r²SCAN run on AlPdY2 (Fm-3m) finished: spectral position of the reflectivity minimum = 420 nm, reflectance R(λ_dip) = 31 %
r²SCAN run on AcCrO4Cl (C2/m) finished: CBM effective mass = 5.70 m_0
HSE06 run on In4HgAs4Se (R3m) finished: calculated direct gap E_g^dir = 0.30 eV, calculated band gap including spin-orbit coupling = 0.17 eV, calculated E_g^dir (with SOC) = 0.17 eV
HSE06 run on Tl2UTe3O12 (R-3m) finished: calculated band gap = 0.0 eV
r²SCAN+rVV10 run on C16H12F2N2O (P-1) finished: valence-band separation E_v1 − E_v2 = 0.27 eV
r²SCAN run on Zr2MgC (P6_3/mmc) finished: ε′(633 nm) = -2.5, imaginary part of the dielectric constant at a wavelength of 633 nm = 10
r²SCAN run on Zr5Al2Sn (I4/mcm) finished: Zr 4d orbital occupancy per atom = 3.1, zirconium 4d band centre (filled states only, Fermi level at zero) = -1.35 eV, Al 3p orbital occupancy per atom = 2.3, aluminum 3p band centre (filled states only, Fermi level at zero) = -1.93 eV, Sn 5s orbital occupancy per atom = 1.3, tin 5s band centre (filled states only, Fermi level at zero) = -7.87 eV
r²SCAN run on Ni5Si (P-62m) finished: atomic volume = 10 Å3/atom
r²SCAN run on NbHf3C2As2 (P3m1) finished: shortest Nb–C bond length = 2.29 angstrom, shortest Hf–C bond length = 2.30 angstrom, shortest Nb–As bond length = 2.66 angstrom, shortest Hf–As bond length = 2.71 angstrom
r²SCAN+rVV10 run on CeLa3Cs4Te8 (R-3m) finished: Cs 5p orbital occupancy per atom = 6.0, occupied Cs 5p band centre relative to the VBM = -9.02 eV, La 5d orbital occupancy per atom = 1.8, La 4f orbital occupancy per atom = 0.2, occupied La 4f band centre relative to the VBM = -1.42 eV, Ce 5d orbital occupancy per atom = 1.7
r²SCAN run on Fe5Si (C2/m) finished: Drude plasma frequency = 4.90 eV, rms band velocity at the Fermi level = 4.90 ×10⁵ m/s, bulk resistivity × electron mean free path = 11.9 ×10⁻¹⁶ Ω m², smallest principal plasma frequency = 4.46 eV, maximum plasma frequency = 5.15 eV, ρλ product along the best axis = 10.4 ×10⁻¹⁶ Ω m²
r²SCAN run on PuLi2Rb2O6 (R-3m) finished: ΔH_f = -2.1 eV per atom
r²SCAN + spin-orbit coupling run on SbF5 (I4/m) finished: valence-band spin splitting = 0.00 meV, coefficient α of the SOC-induced valence-band spin splitting = 0.00 eV Å, conduction band spin-splitting energy = 0.00 meV, CB spin-splitting coefficient α = 0.00 eV Å
r²SCAN run on CsNb4Cl11 (Pmma) finished: atomic volume = 24 Å3/atom [observed: volume 23.32 Å³/atom (diffraction)]
r²SCAN+rVV10 run on RbTlCu2Br4 (I222) finished: occupied Cu 3d band centre relative to the VBM = -1.09 eV, Br 4p orbital occupancy per atom = 5.5, occupied Br 4p band centre relative to the VBM = -2.97 eV
r²SCAN run on TaRuSrO6 (P312) finished: largest local spin moment inside an integration sphere = 1.61 μ_B
r²SCAN+rVV10 run on C11H11N3 (C2) finished: electron DOS effective mass = 4.4 m_0, effective density of states at the conduction band edge at 300 K = 2.3e+20 cm⁻³, CB1–CB2 separation = 0.11 eV, m_h* = 10 m_0, m_h* (DOS) = 9.8 m_0, valence band effective density of states N_v at 300 K = 7.8e+20 cm⁻³
r²SCAN+rVV10 run on RhV2Te6 (C2/m) finished: rhodium 4d density of states at the Fermi energy per eV per rhodium atom = 0.086, vanadium 3d density of states at the Fermi energy per eV per vanadium atom = 0.45, tellurium 5s density of states at the Fermi energy per eV per tellurium atom = 0.005, tellurium 5p density of states at the Fermi energy per eV per tellurium atom = 0.19
r²SCAN+U run on TaVO4 (P2/c) finished: CBM effective mass = 4.10 m_0
r²SCAN run on 14H-SiC (P3m1) finished: bulk modulus = 228 GPa [observed: SiC (phase not stated): bulk modulus 224 GPa]
r²SCAN+rVV10 run on DyPm2K3Se6 (C2/m) (remark: 4f levels left out) finished: ΔE_hull = 2 meV/atom, crystal density = 4.90 g cm⁻³
r²SCAN run on CuPt2Mg (I4/mmm) finished: density of states at the Fermi level with spin-orbit coupling = 0.35 per eV per atom, cohesive energy including spin-orbit coupling = 4.50 eV per atom
r²SCAN run on Zr4NiGa3 (Pmm2) finished: Ga 4p orbital occupancy per atom = 2.5, gallium 4p band centre (filled states only, Fermi level at zero) = -2.33 eV
r²SCAN+rVV10 run on SnInSmBr6 (P312) finished: ΔH_f = -1.4 eV per atom